ilmenite-type zinc metasilicate (space group R-3, rhombohedral) / DFT-r2SCAN (remark: doubtful: it includes the strain energy of another functional's geometry) / formation energy -2.4 eV/atom [observed: ZnSiO3 (phase not stated): formation enthalpy = -1260 kJ/mol (298 K)]
Cd7HgS8 (space group Cm), -2% biaxial strain in the (010) plane / DFT-PBEsol / lattice constant a 13.19 Å / lattice constant b 8.465 Å / lattice constant c 7.017 Å / density 5.272 g/cm³ / mean distance to the nearest neighbour 2.511 Å / shortest distance from Hg to its first shell of neighbours 2.531 Å
wurtzite cadmium(II) selenide (space group P63mc, hexagonal) / BLYP / shear modulus (Hill average) 14.49 GPa / Young's modulus (Hill average) 38.73 GPa / elastic constant C11 60.27 GPa / elastic constant C12 31.92 GPa / elastic constant C13 25.25 GPa [observed: shear modulus = 15.3 GPa, Young's modulus = 50 GPa, C11 = 74.1 GPa (hexagonal, single crystal, constant electric field), C12 = 45.2 GPa (hexagonal, single crystal, constant electric field), C13 = 38.9 GPa]
CdMnTe2 (space group Cmmm, orthorhombic) / PBE0 / magnetic moment 0.0 μB/atom
ScGaN2 (space group R-3m, rhombohedral), cell parameters taken from ScInN2 / DFT-PBE / lowest optical phonon at the zone centre (negative if imaginary) -90.60 cm⁻¹ / mean electronic relative permittivity 10.45 / long-wavelength refractive index (mean over directions) 3.233
rock-salt NbC (space group Fm-3m) / DFT (LDA) / density of states within about 0.2 eV of the Fermi level 0.357 states/eV per atom / mean Fermi velocity 8.241 10⁵ m/s / shear modulus (Hill average) 229.1 GPa / Young's modulus (Hill average) 559.5 GPa / elastic constant C11 750.8 GPa / elastic constant C12 125.7 GPa [observed: shear modulus = 188 GPa (B1, 300 K), Young's modulus = 455 GPa (nanoindentation), C11 = 620 GPa (rock salt, single crystal), C12 = 200 GPa (rock salt, single crystal)]
TaV2MoO6 (space group R3, rhombohedral) / DFT-PBE / lattice constant a 4.887 Å / lattice constant c 15.34 Å / density 7.453 g/cm³ / mean distance to the nearest neighbour 2.002 Å
GaAlAsSb (space group P3m1, trigonal), uniaxially strained by +1.2% along [1-100] / DFT-PBE / lattice constant a 4.266 Å / lattice constant c 6.956 Å / density 4.480 g/cm³ / mean distance to the nearest neighbour 2.551 Å / shortest distance from As to its first shell of neighbours 2.497 Å / longest distance from As to its first shell of neighbours 2.585 Å
Mg4GeSiO8 (space group P3m1), -0.8% uniaxial strain along [0001] / PET-MAD-S 1.6 (machine-learned potential) / energy relative to the unstrained cell 0.670 meV/atom / uniaxial stress, positive in tension -2.485 GPa
t-hafnium(IV) oxide / GW (G0W0 from PBE) / computed band gap 6.2 eV [observed: HfO2 (phase not stated): band gap = 5.6 eV (approximate, gate dielectric)]
RuNiSi4 (space group P4/mmm, tetragonal) / DFT-PBEsol / bulk modulus 170 GPa
siderite (iron(II) carbonate) (space group R-3c, rhombohedral), opposite spins on successive (10-10) layers / DFT-r2SCAN (remark: doubtful: it includes the strain energy of another functional's geometry) / energy relative to the ferromagnetic start -223.4 meV per Fe atom